L12 Ag3Mg (Pm-3m, no. 221), (111) slab, 4.7 Å thick film
functional: PET-OMAD-S (machine-learned potential)
E_surf: 0.93 J m⁻²

ZnCoAsBr (R3m, no. 160), (11-20) slab, 5.3 Å thick film
functional: DFT-PBEsol
E_surf: 0.38 J m⁻²

WO3 (Pm-3m), neutral W interstitial, 32-atom cell
functional: DFT-PBE
remark: doubtful: the moment doesn't fit the electron count, so bands are partly filled on this k-mesh
total spin magnetic moment of the cell: 3.037 Bohr magnetons
maximum atom-resolved spin moment: 1.884 Bohr magnetons

β-Ge3N4 (P63/m, no. 176)
functional: PET-MAD-S 1.6 (machine-learned potential)
volume per atom: 12.3 Å^3/atom

SnCdZr4C2 (P-6m2, no. 187), Sn-site Bi, 1/4 substitution
functional: DFT (LDA)
near-Fermi-level density of states (DOS, window half-width ≈ 0.4 eV): 0.488 states/eV per atom

zinc-blende GaN (F-43m)
functional: DFT-r2SCAN
v_L (polycrystal): 7.511 km s⁻¹
polycrystalline transverse sound velocity: 4.271 km s⁻¹
θ_D from the mean sound velocity: 627.2 K
experiment: GaN (P63mc): transverse speed of sound 4.44 km/s (from the single-crystal elastic constants); GaN (wurtzite, P63mc): longitudinal speed of sound 8 km/s, Debye temperature 600 K

GeSi2N4 (Pm, no. 6), N-site C (site 5 of 8), 1/16 substitution
functional: vdW-DF-C09
remark: doubtful: it includes the strain energy of another functional's geometry
ΔE_sub: 3.56 eV

In3ScO6 (R3, no. 146)
functional: DFT (LDA)
ΔH_f: -2.41 eV/atom

WTiO5 (Pmn21, no. 31), (100) slab, 5.7 Å thick film
functional: vdW-DF-C09
VBM depth below vacuum: 6.92 eV

In6P5As (C222, no. 21), neutral In-site vacancy (next to 4 P), 24 atoms per supercell
functional: DFT-r2SCAN
remark: doubtful: the moment doesn't fit the electron count, so bands are partly filled on this k-mesh
total spin magnetic moment of the cell: 1.101 Bohr magnetons
maximum atom-resolved spin moment: 0.229 Bohr magnetons

BiSbSe2Te, Te-site Cl in a sheet, 1/7 substitution
functional: r²SCAN+D3(BJ)-ATM
E_vac − E_F: 4.68 eV

BiSbSeTe2 (R3m, no. 160), sheet, thickness 1 layer
functional: DFT (LDA)
computed direct band gap: 1.057 eV

Rb4SrMgZn2F12 (I4/mmm)
functional: PBE+D4
computed energy gap: 4.60 eV

rock-salt PbSe (Fm-3m, no. 225), (001) slab, 12.2 Å thick film
functional: DFT-PBEsol
E_surf: 0.24 J m⁻²

WSSe (P-3m1, no. 164), sheet, 3-layer
functional: DFT (LDA)
CBM effective mass: 0.55 m₀

2H-SnS2 (P-3m1, no. 164), sheet, 4-layer
functional: DFT-r2SCAN
computed direct band gap: 2.112 eV
experiment: bulk SnS2 (CdI2 type (C6), P-3m1): smallest direct gap 2.88 eV (direct transition, optical absorption)